TiGeO4 in Pmmm, on the lattice of SnGeO4 / PBE / mean nearest-neighbor separation: 1.995 Å / mean Ti-site bond distance (CN = 6): 2.020 Å
bismuth orthophosphate in Cmcm / HSE06@PBE / computed Eg: 5.16 eV; vs experiment: BiPO4 (phase not stated): band gap = 4.2 eV (approximate value)
LiCu3O2 in R-3m / r2SCAN+D3(BJ) / computed minimum vertical band gap: 1.500 eV
Cs2LiSbI6 in Fm-3m, at 1.5 GPa / r2SCAN / average volume per atom: 40.0 Å^3/atom
manganese thiochromite in C2/m, +1.2% [010] uniaxial strain / CHGNet 0.3.0 (machine-learned potential) / average volume per atom: 17.7 Å^3/atom; vs experiment: unstrained MnCr2S4 (Fd-3m): volume = 18.45 Å³/atom (diffraction)
Co2PdNi in Cmmm / LDA / average DOS within approximately ±0.2 eV of the Fermi level: 1.165 states/eV per atom / average vF: 3.081 10⁵ m/s / spin polarization near the Fermi level: -74.97 % / maximum local spin moment: 1.780 Bohr magnetons
Be5Sc in P6/mmm / r2SCAN / average volume per atom: 10.4 Å^3/atom
CdSn5O6 in Pmm2, biaxial ε∥ = -1.5%, (001) plane / LDA / average volume per atom: 16.2 Å^3/atom
Mn2SeTe in C222, -1% uniaxial strain along [001] / PBEsol / maximum local spin moment: 3.858 Bohr magnetons / strain energy Es: 0.154 meV/atom / σ_uniaxial (tensile > 0): -0.188 GPa
WNbS3Se, sheet, +1.5% uniaxial strain in its plane, at right angles to a shortest lattice vector, other dimensions held / LDA / computed Eg: 0.00 eV
Cd4S2SeTe in P4mm / LDA (remark: doubtful: it relaxed to a cell whose proportions differ from the given one's by over 8%) / formation energy per atom: -0.45 eV per atom
Ti3MoSi4 in Pmmm, -2.25% biaxial strain in the (010) plane / r2SCAN / average volume per atom: 14.1 Å^3/atom